Computed values

compound  space group  case  observed  theory  volume [Å³/atom]
ordered Sn0.25Si1.25Ge0.5C  No. 156  -0.5% strain applied along the [1-100] axis  -  PET-OMat-S (machine-learned potential)  14.5
Zn4SnSiO8  F-43m  -  -  r2SCAN  10.7
Li2NiZrO4  No. 12  -2.4% strain applied along the [010] axis  -  rigid-ion Morse (force field)  10.0
ZnB4Sn  Pmmm  -  -  PBEsol  10.5
ZrTi3O8  P2  at 10 GPa  -  rigid-ion Morse (force field)  10.5
In2AlAs3  No. 156  -2% strain applied along the [1-100] axis  -  PBEsol  26.0
ScYN2  No. 12  -  -  PET-OMAD-S (machine-learned potential)  12.8
Zr3Ag  No. 221  ε_biax = -1.5% in the (001) plane  unstrained Zr3Ag (P4/mmm): volume = 20.78 Å³/atom (diffraction)  r2SCAN  21.0
ordered Sc0.25In0.25Al0.25Ga0.25N  No. 74  ε_biax = +0.8% in the (010) plane  -  PET-OMat-S (machine-learned potential)  10.8
GeSi2O6  C2  -1.2% uniaxial strain along [001]  -  LDA  12.0
zinc-blende CdTe  -  -  volume = 34.01 Å³/atom (diffraction)  PBEsol+D3  32.8
Ta  No. 229  -  volume = 18.06 Å³/atom (diffraction)  revPBE  18.6
Rb5Ag3  No. 156  -  -  RPBE  57.0
Ag4AsF  R-3m  at 10 GPa  -  PBEsol  15.3
Ag3Bi2PSe6  No. 164  -  -  PET-MAD-S 1.6 (machine-learned potential)  23.3
FePtNi4  No. 156  ε_biax = +0.5% in the (0001) plane  -  PET-OMat-S (machine-learned potential)  12.1
Al3NPAs  No. 156  +1.5% strain applied along the [0001] axis  -  PBE+D3  17.8
WTiO4  No. 65  ε_biax = -0.75% in the (001) plane  -  revPBE  11.1
chalcopyrite CuGaS2  I-42d  -1.2% biaxial strain in the (100) plane  unstrained CuGaS2 (I-42d): volume = 18.75 Å³/atom (diffraction)  CHGNet 0.3.0 (machine-learned potential)  19.0
ScBiO3  No. 155  -  ScBiO3 (C2): volume = 13.73 Å³/atom (diffraction)  PBEsol  13.8
Zr2Ta2Si3Ge  Pm  -  -  PET-MAD-S 1.6 (machine-learned potential)  17.3
SnCd2Te3  No. 139  -  -  PBEsol  28.2
TiWO5  No. 107  P = 9 GPa  -  PBE  16.5
PtCoB2  Pmn21  -  -  PBE  9.6